DFT results

HISS run on Cu1 Pd1 (space group R3̄m, No. 166) finished: computed VBM–CBM gap = 0.0 eV [measured: Cu1 Pd1 (Pm-3m): band gap 0 eV (metallic, no gap)]
rVV10 run on Ca1 I6 K2 Mg1 (space group Pm, No. 6) finished: computed VBM–CBM gap = 2.6 eV
HSE12 run on Bi1 Lu1 O8 V2 (space group I4̄m2, No. 119) finished: computed VBM–CBM gap = 4.3 eV
r²SCANh run on Ba4CaS5 (space group R-3m) finished: computed VBM–CBM gap = 3.1 eV
HSE run on Al2 B1 P3 (space group I4̄m2, No. 119), under +4.5% shear between [110] and [001] finished: computed VBM–CBM gap = 1.6 eV
HSE run on Al4 Cu1 Ni1 Rh6 (space group I4/mmm, No. 139), (100) biaxial strain, ε = -2.25% finished: computed VBM–CBM gap = 0.0 eV
evGW0@r²SCAN run on Ga2SnTe (space group I-42d) finished: computed VBM–CBM gap = 0.8 eV
r²SCAN run on Nb4Co5Ir3 (space group P2/m) finished: computed VBM–CBM gap = 0.0 eV
HSE12s run on Ca2PtPd (space group P4/mmm) finished: computed VBM–CBM gap = 0.0 eV
HSE06+D3(BJ) run on Au1 Cl1 O1 (space group P1̄, No. 2) finished: computed VBM–CBM gap = 1.5 eV
LDA run on Ba2 Mo1 N1 Zn1 (space group P4/mmm, No. 123) finished: computed VBM–CBM gap = 0.0 eV
DD-r²SCANH run on Ca2 Li1 P1 Se1 (space group P4/mmm, No. 123), (001) biaxial strain, ε = -4.5% finished: computed VBM–CBM gap = 2.6 eV
AM05 run on Pd4 Sc3 Y1 (space group P4/mmm, No. 123) finished: computed VBM–CBM gap = 0.0 eV
PBE0+SOC run on CsCuSe (space group Cmcm), -1.2% uniaxial strain along [100] finished: computed VBM–CBM gap = 3.4 eV
r²SCAN0 run on ordered BeS₀.₅Se₀.₅ (space group P4̄m2, No. 115), +0.8% axial strain in the [110] direction finished: computed VBM–CBM gap = 4.4 eV
HSE run on Br4 Li1 Ni1 (space group I4̄, No. 82) finished: computed VBM–CBM gap = 2.2 eV
AM05 run on Ag2 Mg1 S4 Sn1 (space group P4̄2m, No. 111) finished: computed VBM–CBM gap = 0.5 eV
AM05 run on Mn3GaN (space group Pm-3m) finished: computed VBM–CBM gap = 0.0 eV
LDA run on Cu2 Ni1 Sc3 (space group Cmmm, No. 65), P = 4 GPa finished: computed VBM–CBM gap = 0.0 eV
HSE run on Br3 Li1 Sn1 (space group P2₁/m, No. 11), under +1.12% shear between [100] and [010] finished: computed VBM–CBM gap = 3.3 eV
r²SCANh run on ordered In₀.₆Ga₀.₄P₀.₈Sb₀.₂ (space group Cm, No. 8), under +2.25% shear between [100] and [010] finished: computed VBM–CBM gap = 1.3 eV
HISS run on Ni1 Pt1 Te10 (space group C2/m, No. 12) finished: computed VBM–CBM gap = 0.0 eV
LDA (VWN) run on Mo1 Pd4 (space group I4/m, No. 87), (001) biaxial strain, ε = +2% finished: computed VBM–CBM gap = 0.0 eV
CAM-B3LYP run on As1 Cs1 F6 Rb2 (space group R3, No. 146), in the CsRb₂SbF₆ lattice finished: computed VBM–CBM gap = 9.1 eV
GGA-PBEsol run on TiRuAl2 (space group F-43m), +2.4% biaxial strain in the (001) plane, other dimensions held finished: computed VBM–CBM gap = 0.4 eV
MS1 run on Ge1 Li1 Rh1 Ti1 (space group F4̄3m, No. 216) finished: computed VBM–CBM gap = 1.4 eV
r²SCAN run on Sr2CuIn3 (space group Cm), on the lattice of Sr2AuIn3 finished: computed VBM–CBM gap = 0.0 eV
HISS run on In2 Mg1 (space group Cmmm, No. 65) finished: computed VBM–CBM gap = 0.0 eV
LDA run on ordered Sc₀.₈₇₅In₀.₁₂₅N (space group I4/mmm, No. 139) (remark: doubtful: the gap is so narrow that the bands may be crossed or inverted) finished: computed VBM–CBM gap = 0.1 eV
HSE run on Ba1 P1 Ru2 Si1 (space group I4mm, No. 107) finished: computed VBM–CBM gap = 0.0 eV
r²SCAN0 run on zinc-blende CdS (space group F4̄3m, No. 216), under +4.5% shear between [110] and [001] finished: computed VBM–CBM gap = 2.9 eV [measured: unstrained CdS (cubic, F-43m): band gap 2.41 eV]
MS2 run on MoIr3 (space group P63/mmc) finished: computed VBM–CBM gap = 0.0 eV